DFT results

CaCd$_2$Sb$_2$ [P-3m1, trigonal], external pressure of 4 GPa by PET-OMAD-S (machine-learned potential) → mean atomic volume 25.7 Å3/atom; vs experiment: CaCd2Sb2 (P-3m1) at ambient pressure: volume = 28.44 Å³/atom (diffraction)